Computed values

At the PBE+D3(BJ) level, HgZnAsI (P3m1) shows a lowest Γ-point phonon frequency excluding acoustic modes (imaginary reported as negative) of 16.78 cm-1.
According to HSE06@PBE, BaSrHf2O6 (P4/mmm) (+1.6% biaxial strain in the (001) plane) has a calculated Eg of 5.24 eV.
According to GGA-PBE, tungsten molybdenum oxide (W3MoO12) (R-3) (under biaxial strain of +2% in the (11-20) plane, other dimensions fixed) (remark: doubtful) has a hole conductivity effective mass (directional harmonic mean) of 1.882 mₑ and an elastic strain energy of 16.66 meV atom⁻¹.
At the GFN1-xTB (tight binding) level, GeC (P63/mmc) (remark: doubtful: it relaxed to a cell whose proportions differ from the given one's by over 8%) shows a cell volume per atom of 20.7 Å³/atom.
According to PBE+D3(BJ), Te (C2/m) has a ρ of 6.766 g/cm3, a mean distance to the closest neighbouring atom of 3.128 Å, a lattice constant a of 7.601 Å, a cell length b of 4.419 Å, a lattice parameter c of 5.594 Å and a conventional unit cell angle β of 90.19 degrees. Measurements on Te (hexagonal-rhombohedral, P3121) find a density of 6.24 g/cm³ (293 K).
At the revPBE level, 6H-SiC shows a Voigt–Reuss–Hill shear modulus of 186.6 GPa, a Hill Young's modulus EH of 432.2 GPa, an elastic stiffness c11 of 481.7 GPa, an elastic stiffness c12 of 102.8 GPa and an elastic stiffness c13 of 48.58 GPa. Experiment gives it a shear modulus of 194 GPa (6H, ceramic, representative of fully dense polycrystal), a Young's modulus of 470 GPa (6H, single crystal, 298 K, indentation on basal plane; platelets with minor 4H, indentation elastic recovery), a C11 of 501 GPa (6H), a C12 of 111 GPa (6-layer polytype, single crystal, 300 K) and a C13 of 52 GPa (6H).
According to PBEsol+SOC, MoAg (Cmmm) has a calculated Eg of 0.00 eV.
At the GGA-PBE level, CrTaN2 (P4/mmm) shows an average DOS within approximately ±0.2 eV of the Fermi level of 0.427 states/eV per atom, an avg. Fermi velocity vF of 6.392 10⁵ m/s, a spin polarization ratio near the Fermi energy of 1.34 % and a maximum site-projected spin moment of 2.292 Bohr magnetons.
According to GGA-PBEsol, Cu2FeSnS4 (Fmm2) (+1.5% uniaxial strain along [100]) has a lattice constant a of 7.717 Å, a cell length b of 7.609 Å, a lattice parameter c of 10.41 Å, a ρ of 4.670 g/cm3, a mean distance to the closest neighbouring atom of 2.282 Å and a minimum first-shell distance around Fe of 2.245 Å. Measurements on unstrained Cu2FeSnS4 (stannite, I-42m) find a density of 4.4 g/cm³.
At the PBE+U level, barium calcium chromium oxide (BaCaCr4O8) (Cmc21) shows a total magnetic moment per atom of 0.00 Bohr magnetons per atom.
At the SevenNet-0 (machine-learned potential) level, rock-salt InSb (Fm-3m) shows a cell volume per atom of 28.9 Å³/atom. Experimentally, InSb (F-43m) has a volume of 33.85 Å³/atom (diffraction).
According to HSE06@PBE, potassium molybdenum aluminum fluoride (KMoAl2F6) (Fm-3m) (in the KMoTl2F6 lattice) has a total magnetic moment per atom of 0.30 Bohr magnetons per atom.